DFT results

HfSSe (space group P-3m1) / rVV10 / atomic volume 24 Å^3/atom
ZrSiO4 (space group Cmmm) / SevenNet-l3i5+D3(BJ) (machine-learned potential) / atomic volume 11 Å^3/atom [expt.: ZrSiO4 (I41/amd): volume = 10.86 Å³/atom (diffraction)]
HfNbSiGe (space group Pmm2) / PBEsol / atomic volume 17 Å^3/atom
ordered Sn$_{1.5}$Ge$_{1.5}$N$_4$ (space group R3) / r2SCAN+rVV10 / atomic volume 13 Å^3/atom
C15 MgCu$_2$ / PET-MAD-S 1.6 (machine-learned potential) / atomic volume 14 Å^3/atom [expt.: volume = 14.42 Å³/atom (diffraction)]
violarite (FeNi$_2$S$_4$) (space group Fd$\bar{3}$m), (111) biaxial strain, ε = -1.5% / CHGNet 0.3.0 (machine-learned potential) / atomic volume 15 Å^3/atom [expt.: unstrained FeNi2S4 (Fd-3m): volume = 15.14 Å³/atom (diffraction)]
K$_2$TaBiO$_6$ (space group P4/mmm), under an applied pressure of 4 GPa / SevenNet-0 (machine-learned potential) / atomic volume 14 Å^3/atom
rock-salt ZnTe (space group Fm-3m) / r2SCAN / atomic volume 23 Å^3/atom [expt.: ZnTe (F-43m): volume = 28.08 Å³/atom (diffraction)]
Cu2HgSiSe4 (space group I-4), -2.4% biaxial strain in the (001) plane / PBE / atomic volume 23 Å^3/atom
AgZn$_2$InSe$_4$ (space group Pm), (001) biaxial strain, ε = -3.6% / LDA / atomic volume 23 Å^3/atom
TiVMn (space group Imma) / PBE / atomic volume 14 Å^3/atom
ordered Hf$_{0.5}$Zr$_{0.25}$Ti$_{0.25}$N (space group Cmmm) / PBEsol / atomic volume 11 Å^3/atom
LaPt$_3$Ga$_2$ (space group P6/mmm), (0001) biaxial strain, ε = +1% / PBEsol / atomic volume 18 Å^3/atom
beta′-MgAg, (001) biaxial strain, ε = -1.5% / PW91 / atomic volume 18 Å^3/atom [expt.: unstrained MgAg (Pm-3m): volume = 17.64 Å³/atom (diffraction)]
Ge4Si (space group R-3m) / GFN1-xTB (tight binding) / atomic volume 24 Å^3/atom
La3Ta2N3O4 (space group I-4m2), -0.75% uniaxial strain along [110] / r2SCAN / atomic volume 14 Å^3/atom
RbAu$_4$Al$_6$ (space group P$\bar{6}$m2) / PBEsol / atomic volume 18 Å^3/atom
Ru$_2$IrNiSi$_8$ (space group P2/m), (001) biaxial strain, ε = +0.5% / PBEsol / atomic volume 15 Å^3/atom
rock-salt ScSe (space group Fm-3m) / PBE / atomic volume 21 Å^3/atom [expt.: volume = 20.09 Å³/atom (diffraction)]
AlB$_5$N$_6$ (space group Pm) / vdW-DF-C09 (remark: doubtful: it relaxed to a cell whose proportions differ from the given one's by over 8%) / atomic volume 9 Å^3/atom
MoAg (space group Cmmm), (100) biaxial strain, ε = -0.8% / PBE / atomic volume 16 Å^3/atom
ordered KBr$_{0.5}$I$_{0.5}$ (space group P4/mmm) / LDA / atomic volume 31 Å^3/atom
Mg4Zr2SiGeN8 (space group P1) / PBEsol / atomic volume 13 Å^3/atom
KAg$_2$Cl$_3$ (space group Immm) / LDA / atomic volume 22 Å^3/atom
Mg$_3$Cd$_3$SeTe$_5$ (space group P3m1), (10$\bar{1}$0) biaxial strain, ε = +3.6% / PET-MAD-S 1.6 (machine-learned potential) / atomic volume 35 Å^3/atom
SrAu$_2$Se$_4$ (space group I4$_1$/a) / LDA / atomic volume 24 Å^3/atom
L12 Ni$_3$Fe (space group Pm$\bar{3}$m), (110) biaxial strain, ε = +0.8% / PBEsol / atomic volume 11 Å^3/atom [expt.: unstrained Ni3Fe (Pm-3m): volume = 11.14 Å³/atom (diffraction)]
ordered Mg$_{0.2}$Zn$_{0.8}$O (space group Cm), (100) biaxial strain, ε = -2% / rigid-ion Morse (force field) / atomic volume 12 Å^3/atom
Ga$_2$AlAs$_2$Sb (space group Imm2) / PET-MAD-S 1.6 (machine-learned potential) / atomic volume 25 Å^3/atom
HfTa$_4$W$_2$C$_7$ (space group R3m), (0001) biaxial strain, ε = +0.75% / r2SCAN / atomic volume 11 Å^3/atom
Fe2Co2PtNi (space group Amm2) / PBEsol / atomic volume 12 Å^3/atom
2H-AgNiO2 (space group P63/mmc) / PET-OMat-S (machine-learned potential) / atomic volume 12 Å^3/atom [expt.: AgNiO2 (R-3m): volume = 11.45 Å³/atom (diffraction)]